DFT results

According to HSE06 hybrid DFT, Ca2Nb2O7 in Fd-3m has a calculated E$_{g}$ (direct) of 3.05 eV, a calculated fundamental gap including spin–orbit effects of 3.04 eV, a D$_{calc}$ of 4.45 g/cm3 and a signed distance to the hull of all other phases (positive above) of 39 meV per atom. In experiments on Ca2Nb2O7 (phase not stated), the band gap is 4.3 eV (powder) and the density is 4.39 g/cm³.
At the r2SCAN meta-GGA level, the (311) surface plane of Li-La-Pt compound Li$_{3}$LaPt$_{2}$ in C2/m shows a vacuum work function of 3.31 eV.
At the DFT-LDA level, NdNi6Ge4 in P-6m2, no. 187 (remark: 4f levels left out) shows a calculated VBM–CBM gap of 0.00 eV.
According to r2SCAN meta-GGA, a cubic pyrochlore calcium pyrotantalate(110) slab (remark: may be polar) has a surface energy γ of 1.69 J/m^2.
According to HSE06+D3, Li$_{2}$CaGeO$_{4}$ (lithium calcium germanate) in I$\bar{4}$2m has a calculated VBM–CBM gap of 6.41 eV.
According to HSE06 hybrid DFT, CdIn$_{4}$P$_{4}$S in R3m has a calculated E$_{g}$ (direct) of 1.24 eV and a calculated fundamental gap including spin–orbit effects of 1.20 eV.
At the r2SCAN+rVV10 level, K$_{2}$TeCl$_{4}$ in I4/mmm shows a D$_{calc}$ of 2.76 g/cm3, a signed distance to the hull of all other phases (positive above) of 50 meV per atom and an E$_{coh}$ of 2.95 eV per atom.
At the r2SCANh level, the sodium manganese hafnium oxide Na$_{32}$Mn$_{7}$HfO$_{32}$ in P1 shows a formation energy from the elements of -1.80 eV per atom.
According to r2SCAN meta-GGA, WBe$_{16}$Sn$_{7}$Ge$_{8}$As$_{32}$ in P$\bar{4}$ has a formation energy from the elements of -0.20 eV per atom.
At the G0W0@r2SCAN (with r2SCAN's spin-orbit coupling added) level, CsBiSiS$_{4}$ in P2$_{1}$/c shows a calculated lowest direct energy gap at the G0W0 level including spin–orbit interaction of 3.26 eV and a calculated minimum direct gap minus fundamental gap from G0W0 with spin-orbit coupling of 0.06 eV.
At the r2SCAN+rVV10 level, the (331) surface plane of Sc-Ru-Ag compound Sc$_{2}$RuAg in Fm$\bar{3}$m shows a surface energy γ of 1.77 J/m^2.
At the r2SCAN, against HSE06's band edges level, the point defect K$_{\mathrm{Sr}}$ in Ruddlesden-Popper strontium orthotitanate in I4/mmm shows a donor ionisation energy (E$_{C}$ − E$_{D}$) of 2.88 eV, an acceptor ionization energy of 0.66 eV and a depth of the defect's deepest level from the nearer band edge of 0.66 eV.
According to r2SCAN+rVV10, the (111) surface of Li2O in Fm-3m has an ionization potential of 4.12 eV.
At the HSE06 hybrid DFT level, the calcium scandium telluride CaSc$_{2}$Te$_{4}$ in P2/m shows a calculated VBM–CBM gap of 0.87 eV.
According to G0W0@r2SCAN, with the vacuum from r2SCAN, the (010) surface plane of tin tantalum oxide Sn$_{2}$Ta$_{2}$O$_{7}$ in Cmc2$_{1}$ has a quasiparticle ionisation energy (IE) from G_0W_0 of 7.21 eV and a G0W0 electron affinity of 3.87 eV.
At the r2SCAN meta-GGA level, the titanium beryllium telluride Ti$_{6}$BeTe$_{2}$ in P$\bar{6}$2m shows a crystal elongation from the Wulff construction of 1.3, a flatness of the crystal's equilibrium form of 1, a percentage area of the main crystallographic form in the equilibrium habit of 49.2 %, an average surface energy of the equilibrium crystal shape of 1.47 J/m^2, an E$_{form}$ (5 nm NP) of -0.258 eV per atom and a degree of sphericity of the equilibrium crystal habit of 0.94.
According to HSE06 hybrid DFT, BiAuMo2O8 in C2/m has a calculated VBM–CBM gap of 2.80 eV.
At the r2SCAN meta-GGA level, full-Heusler Co$_{2}$TiSn shows a net magnetic moment μ of 0.50 μ_B/atom. In the lab, it shows a saturation moment per atom of 0.4875 μB (L2_1 full Heusler).
According to r2SCAN meta-GGA, the (112) surface plane of uranium nickel carbide U$_{4}$Ni$_{2}$C$_{5}$ in Pmmm has a surface energy γ of 1.61 J/m^2.
According to r2SCAN meta-GGA, AgCdAsO$_{4}$ in Fdd2 has a D$_{calc}$ of 6.25 g/cm3, a signed distance to the hull of all other phases (positive above) of -13 meV per atom and an E$_{coh}$ of 3.78 eV per atom.
According to r2SCAN meta-GGA, the (110) surface plane of titanium iridium boride Ti$_{2}$Ir$_{6}$B in Fm$\bar{3}$m has a surface energy γ of 2.83 J/m^2.
According to r2SCAN+rVV10, Ac2OsO6 in P21/c has a max. atomic moment of 0.81 Bohr magnetons, a magnetisation μ$_{0M}$ of 0.00 T and a ferromagnetic stabilization energy relative to the lowest competing magnetic order of -5 meV per magnetic atom.
According to r2SCAN+rVV10, Ge$_{2}$SbTe$_{4}$ in C2/m has a formation energy from the elements of -0.01 eV per atom.
At the the study of adsorption in HSE06+D4 (starting from r2SCAN's structures) level, the (100) surface of ZrSiO4 in I41/amd shows a H$_{2}$O adsorption energy (HSE06+D4) of -1.06 eV, a NH$_{3}$ adsorption energy (HSE06+D4) of -1.27 eV and an adsorption energy of H$_{2}$O relative to that of NH$_{3}$ at the HSE06-D4 level of 0.21 eV.
According to HSE06 hybrid DFT, HgCdTeSe in R3m has a calculated VBM–CBM gap of 0.40 eV.
At the r2SCAN meta-GGA level, Cu4AuZn in C2/m shows a cell volume per atom of 12.8 Å³/atom.
At the r2SCAN meta-GGA level, a Cu$_{3}$VSe$_{3}$S(10$\bar{1}$1) slab in R3m (remark: may be polar) shows a surface energy γ of 0.64 J/m^2.
At the the study of doping limits (r2SCAN, against HSE06's band edges) level, AgZnGaTe3 in Cm shows an n-type pinning energy below the CBM of 0.33 eV, a VBM-referenced Fermi energy at the hole-doping limit of -0.21 eV and a higher of the two doping limits, each measured into the gap from its band edge of 0.33 eV.
At the r2SCAN meta-GGA level, the neutral point defect Va$_{\mathrm{In}}$ in Li-Ag-In compound Li$_{2}$AgIn in F$\bar{4}$3m shows a change in net magnetic moment per vacancy of 0.00 Bohr magnetons.
At the r2SCAN+U level, ilmenite-type CoMnO$_{3}$ shows a shear modulus of 86 GPa and a modulus of elasticity of 226 GPa.
According to band alignment in G0W0 (on r2SCAN's bands), the (100) surface plane of Cd$_{2}$SiO$_{4}$ (cadmium orthosilicate) in Pnma (atoms: as cut) has a quasiparticle ionisation energy (IE) from G_0W_0 of 7.56 eV and a G0W0 electron affinity of 3.25 eV.
According to evGW0, the barium tin oxide Ba$_{3}$SnO$_{4}$ in Pmn2$_{1}$ has a calculated VBM–CBM gap of 3.68 eV.